V2Ga5 (P4/mbm): calculated and measured properties

### Volume
| source | value | notes |
|---|---|---|
| experiment | 15.47 Å³/atom | diffraction |
| DFT-r2SCAN | 15.45 Å³/atom | calculated |
| DFT-PBE | 15.47 Å³/atom | calculated |
| r2SCAN+rVV10 | 15.28 Å³/atom | calculated |
| revTPSS | 14.82 Å³/atom | calculated |

### Band gap
| source | value | notes |
|---|---|---|
| experiment | 0 eV | Mn2Hg5 type, a metal, no gap |
| DFT-r2SCAN | 0.00 eV | calculated |
| r2SCAN+rVV10 | 0.00 eV | calculated |
| DFT-PBE | 0.00 eV | calculated |
| revTPSS | 0.00 eV | calculated |
| DFT-HSE06 | 0.00 eV | calculated |

### Formation energy
| source | value | notes |
|---|---|---|
| experiment | -116 kJ/mol, or -0.172 eV/atom | formation enthalpy, powder, 298 K, direct synthesis calorimetry |
| DFT-PBE | -0.225 eV/atom | calculated |
| r2SCAN+rVV10 | -0.317 eV/atom | calculated |
| DFT-r2SCAN | -0.305 eV/atom | calculated |
| revTPSS | -0.321 eV/atom | calculated |